Simulation summary

[PET-OMAD-S (machine-learned potential)] PbSnSi₄Ge₆ in Pm, No. 6: volume = 23.8 Å³/atom
[r2SCAN0] ordered Ge₀.₇₅Si₀.₂₅ in P3m1, No. 156, Si-site As (site 3 of 3), 1-in-9 replacement (remark: doubtful): net spin magnetisation per cell = 0.003 μ_B, max. atomic spin moment m_s = 0.000 μ_B
[DFT (PBEsol)] Ni-Al compound Ni₃Al₄ in C2/m, No. 12, (001) face, 13.6 Å slab: work function Φ = 4.46 eV
[DFT (PBE)] V-Ag compound VAg₃ in Pm-3m, No. 221: a-axis lattice constant = 4.131 Å, theoretical density = 8.825 g/cm³, average nearest-neighbor distance = 2.921 Å, shortest interatomic distance = 2.921 Å
[DFT (PBE)] (0001)-oriented beta-silicon nitride surface in P6₃/m, No. 176, 4.4 Å slab: E_vac − E_CBM = 4.62 eV; vs measured: Si3N4 (amorphous): electron affinity 2.1 eV
[DFT (PBEsol)] InGaAl2Sb4 in P3m1, neutral In vacancy, 32-atom cell: mean outward displacement of first-shell atoms from the defect site = -0.453 Å, largest displacement of a host atom = 0.499 Å
[DFT (PBE)] ZnSiCS in R3m, No. 160, C-site N, 1-in-7 replacement: substitutional energy = -1.95 eV
[MS2] Si₂GeC in P1, No. 1, neutral vacancy on the C sublattice (site 2 of 3), 36-atom host supercell: density of states within about 0.4 eV of the Fermi energy = 0.124 states/eV per atom
[r2SCAN meta-GGA] chromium oxybromide (CrOBr), sheet: ionization potential (IP) = 6.03 eV
[SevenNet-0 (machine-learned potential)] barium cadmium phosphide (BaCd₂P₂) in P-3m1, No. 164, (10-11) face, 6.9 Å slab: surface energy σ = 0.32 J m-2
[SCAN] bismuth oxysulfide (Bi₂O₂S) in I4/mmm, No. 139: calculated VBM–CBM gap = 1.05 eV
[DFT-LDA] Pd-Pb compound PdPb₂ in I4/mcm, No. 140, (100) face, 10.5 Å slab: density of states within about 0.2 eV of the Fermi energy = 0.666 states/eV per atom
[MACE-MPA-0 (machine-learned potential)] AgO in P42/mmc, neutral H interstitial, 32-atom cell, O-rich: formation energy E_f = -0.54 eV
[PET-MAD-S 1.6+D3(BJ) (machine-learned potential)] hafnium platinum selenide (HfPtSe₄) in C2/m, No. 12: VRH shear modulus G = 16.17 GPa, Hill-averaged Young's modulus = 41.37 GPa, isotropic Poisson ratio (VRH) = 0.280
[DFT (PBE)] manganese cobalt fluoride (MnCoF₄) in Cmm2, No. 35: calculated largest spacing between adjacent energy levels near the Fermi level = 0.809 eV, calculated HOMO-LUMO energy gap ΔE_HL = 0.684 eV
[HSE06@PBE] BiSnSbTe₄, neutral vacancy on the Te sublattice (next to 3 Bi and 3 Sn) in a sheet, 28-atom host supercell (remark: doubtful): E_vac − E_CBM = 4.32 eV
[DFT (PBEsol)] Hf-Zr-Al compound Hf₂Zr₃Al in R32, No. 155, Hf-site Sc, 1-in-8 replacement: density of states within about 0.4 eV of the Fermi energy = 0.958 states/eV per atom
[PET-OMat-S (machine-learned potential)] HfZrV2S3Se5, sheet: ΔE_mix vs. isostructural 2D Hf₂V₂S₃Se₅ and 2D Zr₂V₂S₃Se₅ = 0.319 meV atom⁻¹
[vdW-DF-cx] ordered GaTa₀.₅Nb₀.₅O₄ in I-42d, No. 122 (remark: doubtful: it includes the strain energy of another functional's geometry): enthalpy of mixing ΔH_mix from the I-4m2 end members GaNbO₄ and GaTaO₄ = 0.412 meV atom⁻¹
[r2SCAN+D3(BJ)] HfZrNbS6 in P3m1, neutral Nb-on-Hf antisite, 36-atom cell: density of states within about 0.4 eV of the Fermi energy = 0.351 states/eV per atom
[DFT (PBEsol)] ordered WSe₁.₂₅Te₀.₇₅ in Pm, No. 6, neutral W-on-Te antisite defect (site 2 of 3), 24-atom host supercell: calculated largest spacing between adjacent energy levels near the Fermi level = 0.271 eV, calculated HOMO-LUMO energy gap ΔE_HL = 0.000 eV
[DFT-LDA] ScGeSbTe₄ in R3m, No. 160, Te-site P (next to 3 Sc), 1-in-16 replacement: density of states within about 0.4 eV of the Fermi energy = 0.128 states/eV per atom
[DFT (PBEsol)] Mn4Pt5Ni7 in Cmm2: volume = 12.4 Å³/atom
[r2SCAN meta-GGA] indium monoselenide (InSe) in R3m, No. 160, sheet, 2L: E_vac − E_CBM = 4.43 eV; vs measured: InSe (layered, R3m): electron affinity 4.45 eV (few layers)